compound; symmetry; case; experiment; functional; remark; result
Nb5Mn4Rh; P4/mmm; -; -; r2SCAN meta-GGA; -; "density 8.982 g/cm³; mean distance to the nearest neighbour 2.646 Å; lattice constant a 3.053 Å; lattice constant c 15.62 Å; mean distance from the Rh site to its 14 nearest neighbours 2.916 Å"
Mn3Pt; P-4m2; uniaxial strain ∥ [100]: +1.6%; unstrained Mn3Pt (phase not stated): ordered moment 3 μB (for Mn, 77 K, atomically ordered); mBEEF; -; "density of states within about 0.4 eV of the Fermi level 0.606 states/eV per atom; largest spin moment on one atom 3.603 μB"
Cd2Sn2S3Se; R-3m; -; -; r2SCAN meta-GGA; doubtful: the gap is so narrow that the bands may be inverted; mean electron mass 0.19 electron masses
Ba2Y2O5; P4/mmm; -; -; DSH; -; calculated smallest direct gap 4.739 eV
WNi2; I4/mmm; fixed NbNi2 cell; -; PET-OMat-S (machine-learned potential); -; "elastic constant C11 175.2 GPa; elastic constant C12 233.2 GPa; elastic constant C13 134.3 GPa; elastic constant C33 349.0 GPa; elastic constant C44 90.95 GPa"
Pd2S3; R-3m; under 4.5 GPa pressure; -; vdW-DF; -; density of states within about 0.2 eV of the Fermi level 0.295 states/eV per atom
Bi5As4Te; Immm; under 3 GPa pressure; -; r2SCAN meta-GGA; -; volume 27 Å³ per atom
PtSn4; Ccce; -; volume 23.39 Å³/atom (diffraction); GGA-PBEsol; -; volume 23 Å³ per atom
Sn3Mg2Se2Te3; Immm; -1.5% biaxial strain in the (001) plane; -; r2SCAN meta-GGA; -; volume 28 Å³ per atom
RuGaCl6; R-3; -; -; GGA-PBEsol; without LO-TO splitting; top optical phonon 331 cm⁻¹
Ba2Ca2AsBiS; I4mm; -; -; SOGGA; -; energy of formation -1.3 eV per atom
ScTe2; Immm; +1% uniaxial strain along [010]; -; GGA-PBEsol; -; volume 26 Å³ per atom